First-principles data

Within MS2, TiVB2 in Pmc21 is found to have a density of states within about 0.2 eV of the Fermi level of 0.425 states/eV per atom.
LaFCl$_2$ in #194 (-0.8% biaxial strain in the (0001) plane) was studied in rev-vdW-DF2, where its energy relative to the unstrained cell equals 1.523 meV/atom and its mean in-plane stress, positive in tension equals -1.273 GPa.
In the lab, C4H10Cl2N10Zn (C2/c) shows a volume of 11.06 Å³/atom (120 K, diffraction). C$_4$H$_{10}$Cl$_2$N$_{10}$Zn in #15 was studied in r²SCAN+rVV10, where its volume equals 10.6 Å³ per atom.
Within SCAN, Sr$_2$AuSbO$_6$ in #12 (on the lattice of Sr2AuBiO6) is found to have a calculated band gap of 2.22 eV.
Within PET-MAD-S 1.6 (machine-learned potential), V$_2$Au$_3$ in #139 (remark: without LO-TO splitting) is found to have a top optical phonon of 250 cm⁻¹.
Within PBEsol+SOC, HfCrPt6 in P4/mmm is found to have a net moment of 0.35 μB per atom.
Experimentally, CuCNS (R3m) has a band gap of 3.6 eV (beta, hexagonal (rhombohedral), powder, UV-visible absorption). Within DFT-r2SCAN, β-CuCNS in #160 is found to have a calculated band gap of 2.38 eV.
In experiments on ScP (Fm-3m), the volume is 18.74 Å³/atom (diffraction). rocksalt scandium monophosphide was studied in AM05, where its volume equals 18.1 Å³ per atom.
ordered Fr$_2$KI$_{0.5}$Cl$_{2.5}$ in #164 (at 4 GPa) was studied in SCAN+rVV10, where its hole mass (harmonic mean over directions) equals 1.398 m_e.
Within MS-B86bl, Ti$_3$MoRu$_3$Co in #99 is found to have a net moment of 0.26 μB per atom.
Hg$_3$S$_2$Te in #186 was studied in ωB97X, where its calculated smallest direct gap equals 3.408 eV.
Within AM05, ordered Sr$_5$N$_2$Se$_{0.5}$S$_{1.5}$ in #1 (-3% biaxial strain in the (010) plane, other dimensions held) is found to have a hole mass (harmonic mean over directions) of 1.901 m_e.
ordered ZnS$_{0.5}$Se$_{0.25}$Te$_{0.25}$ in #156 (+2% uniaxial strain along [0001], other dimensions held) was studied in HSE06@PBE, where its calculated band gap equals 0.95 eV.
Cr$_2$TaMoC$_4$ in #10 was studied in DFT-r2SCAN, where its volume equals 9.9 Å³ per atom.
Within DFT-r2SCAN, Y$_6$NbO$_{12}$ in #148 is found to have a volume of 13.5 Å³ per atom.
LiTiRhSn in #216 was studied in DFT-r2SCAN, where its shear modulus (Hill average) equals 65.15 GPa, its Young's modulus (Hill average) equals 169.0 GPa, its elastic constant C11 equals 193.8 GPa, its elastic constant C12 equals 111.3 GPa and its elastic constant C44 equals 88.58 GPa.
SnGe$_2$C$_2$ in #44 was studied in DFT-r2SCAN, where its density of states within about 0.2 eV of the Fermi level equals 0.122 states/eV per atom.
Within DFT-PBEsol, LaBi$_2$O$_4$Cl in #123 (+1% biaxial strain in the (001) plane) is found to have a volume of 17.6 Å³ per atom.
CuSbF6 in Fm-3m was studied in SCAN+rVV10, where its density of states within about 0.2 eV of the Fermi level equals 0.288 states/eV per atom, its spin polarisation near the Fermi level equals -86.32 % and its largest spin moment on one atom equals 0.205 μB.
Within DFT-r2SCAN, LiSnH in #11 is found to have a shear modulus (Hill average) of 17.37 GPa, a Young's modulus (Hill average) of 41.82 GPa, a Poisson's ratio (Hill average) of 0.204, a longitudinal speed of sound in a polycrystal of 3.395 km/s, a transverse speed of sound in a polycrystal of 2.071 km/s and an elastic Debye temperature of 263.2 K.
HgCd$_2$SSe$_2$ in #8 was studied in DFT-r2SCAN, where its volume equals 27.9 Å³ per atom.
molybdenum diphosphide in #36 was studied in DFT-HSE06, where its volume equals 14.4 Å³ per atom.
Experimentally, unstrained ZnO (P63mc) has a band gap of 3.2 eV (300 K). Within DFT-r2SCAN, rocksalt zinc monoxide (-1% uniaxial strain along [111]) is found to have a calculated band gap of 1.58 eV.
Within PET-OMAD-S (machine-learned potential), ordered In$_{0.5}$Al$_{0.5}$P$_{0.25}$Sb$_{0.75}$ in #160 is found to have a lowest optical phonon at the zone centre (negative if imaginary) of 20.52 cm⁻¹.
Co6Cu in C2/m was studied in DFT-PBEsol, where its energy of formation equals 0.06 eV per atom.
Within DFT-PBEsol, In$_3$Ga$_4$SbAs$_6$ in #160 (+2% biaxial strain in the (0001) plane) is found to have an energy relative to the unstrained cell of 7.434 meV/atom and a mean in-plane stress, positive in tension of 2.304 GPa.
Within DFT-r2SCAN, Cs2HfO3 in Cmce (remark: without LO-TO splitting) is found to have a top optical phonon of 841 cm⁻¹.
Within RPA@r²SCAN, ordered W$_{0.5}$Mo$_{0.5}$Pt in #65 is found to have an energy of formation of -0.25 eV per atom.
Within vdW-DF-cx, ordered Hf$_{0.25}$Zr$_{0.75}$SSe in #156 is found to have a calculated smallest direct gap of 0.723 eV.
RbInI$_4$O$_{12}$ in #5 (+1% biaxial strain in the (001) plane) was studied in M06-HF, where its calculated band gap equals 11.07 eV.
NaInAsH in #186 was studied in DFT-HSE06, where its calculated band gap equals 1.65 eV.
Al$_5$GaSb$_5$As in #1 was studied in DFT-r2SCAN, where its volume equals 28.2 Å³ per atom.